First-principles data

NaAc2RuSe6 [Fm-3m] | DFT-PBEsol (remark: not the ground state) | largest atomic spin magnetic moment: 0.759 μ_B
Ca2MnO3 [Immm], ε_[010] = +3.6%, uniaxial | DFT-r2SCAN | largest atomic spin magnetic moment: 4.498 μ_B | strain energy E_s: 8.503 meV atom⁻¹ | axial stress under uniaxial loading (tensile positive): 5.770 GPa
NpCuSe2 [P21/c] | DFT-PBEsol | largest atomic spin magnetic moment: 3.867 μ_B
Sr2LuFeO6 [Fm-3m], under biaxial strain of -2% in the (001) plane | DFT-PBEsol (remark: not the ground state) | largest atomic spin magnetic moment: 2.308 μ_B | strain energy E_s: 12.08 meV atom⁻¹ | average in-plane stress (tensile positive): -7.793 GPa
RbCrTeO6 [P312], at 10 gigapascals | M06-2X | largest atomic spin magnetic moment: 1.390 μ_B
strontium nickel niobate [P-3m1] | DFT-HSE06 | largest atomic spin magnetic moment: 1.724 μ_B
MoBr4 [C2/m], +1.6% uniaxial strain along [001], other dimensions held | rVV10 | largest atomic spin magnetic moment: 0.759 μ_B | strain energy E_s: 0.616 meV atom⁻¹ | axial stress under uniaxial loading (tensile positive): 0.423 GPa
LaTiAl2O6 [P-3m1] | DFT-HSE06 | largest atomic spin magnetic moment: 0.912 μ_B
K2CaMnV2O8 [P-3m1] | DFT-PBEsol | largest atomic spin magnetic moment: 3.976 μ_B
BiVCl6 [R-3], ε_[0001] = +2%, uniaxial | BEEF-vdW | largest atomic spin magnetic moment: 1.862 μ_B | strain energy E_s: 1.144 meV atom⁻¹ | axial stress under uniaxial loading (tensile positive): 0.751 GPa
Cd2CuC10N4O8H14Cl4 [P-1] | PBEsol+SOC | largest atomic spin magnetic moment: 0.593 μ_B | maximum on-site orbital magnetic moment (absolute value): 0.066 μ_B
ZrVS3Se [Pm], +1.5% uniaxial strain along [010] | DFT-HSE06 | largest atomic spin magnetic moment: 1.180 μ_B
CrBrI2 [Amm2] | rev-vdW-DF2+U (remark: not the ground state) | largest atomic spin magnetic moment: 3.263 μ_B
BaCr2O5 [Pmmn], +1.5% uniaxial strain along [001] | DFT-r2SCAN (remark: doubtful: the result may have an error that comes from the set-up or the analysis) | largest atomic spin magnetic moment: 1.595 μ_B
zinc ferrite [I41/amd] | MS-B86bl | largest atomic spin magnetic moment: 4.018 μ_B; vs measured: ZnFe2O4 (Fd-3m): ordered moment = 3 μB (single crystal, for Fe, 6 K, single-crystal neutron diffraction)
UO2Br [Cmcm] | DFT (LDA) | largest atomic spin magnetic moment: 0.971 μ_B
CoGaB2O6 [R-3], spins ferromagnetic | CAM-B3LYP | largest atomic spin magnetic moment: 3.230 μ_B
CsFeI3 [P63/mmc], FM | HISS | largest atomic spin magnetic moment: 3.738 μ_B
H4CoO2F2 [C2/m] | rev-vdW-DF2 | largest atomic spin magnetic moment: 2.644 μ_B
Cu3SeF8 [C222] | MS1 | largest atomic spin magnetic moment: 0.378 μ_B
CrZn [P4/nmm], AFM ↑↓↑↓ | DFT-PBEsol | largest atomic spin magnetic moment: 0.000 μ_B | magnetic energy difference ΔE vs. the FM-start calculation: 0.000 meV per Cr atom | DOS within ~0.4 eV of E_F: 0.691 states/eV per atom
CdMn3Se2Te2 [R3m], same cell size and shape as CdZn3Se2Te2 | TASK | largest atomic spin magnetic moment: 4.555 μ_B
cubic perovskite PbVO3 | DFT (LDA) (remark: doubtful) | largest atomic spin magnetic moment: 0.299 μ_B
KYFeCl6 [P312] | PBEsol+SOC | largest atomic spin magnetic moment: 3.483 μ_B | maximum on-site orbital magnetic moment (absolute value): 0.381 μ_B
Ru2FeNiAl4 [P4mm] | DFT-HSE06 | largest atomic spin magnetic moment: 2.658 μ_B
Hf2ZrMoO8 [P-42m] | DFT (LDA) | largest atomic spin magnetic moment: 1.527 μ_B
praseodymium oxysulfide [P-3m1], under biaxial strain of +1% in the (11-20) plane | DFT-r2SCAN | largest atomic spin magnetic moment: 1.835 μ_B
Tl2MnSnTe4 [I-42m], under biaxial strain of -2% in the (001) plane | PBEsol+SOC | largest atomic spin magnetic moment: 4.168 μ_B | maximum on-site orbital magnetic moment (absolute value): 0.037 μ_B
CaTiF5 [Immm] | DFT-r2SCAN (remark: not the ground state) | largest atomic spin magnetic moment: 0.892 μ_B
KMoBr6 [R-3m], same cell size and shape as RbMoBr6 | DFT-r2SCAN | largest atomic spin magnetic moment: 0.956 μ_B
americium oxybromide, 2D form, isotropic in-plane strain of +2.25% | PBEsol+U | largest atomic spin magnetic moment: 5.378 μ_B | strain energy E_s: 9.516 meV atom⁻¹ | avg. in-plane σ_2D (tension > 0): 2.590 N/m
CuMn2Se4 [Fd-3m], parallel spins | DFT-PBEsol | largest atomic spin magnetic moment: 2.610 μ_B | DOS within ~0.4 eV of E_F: 0.651 states/eV per atom | spin polarisation near the Fermi level: -35.71 %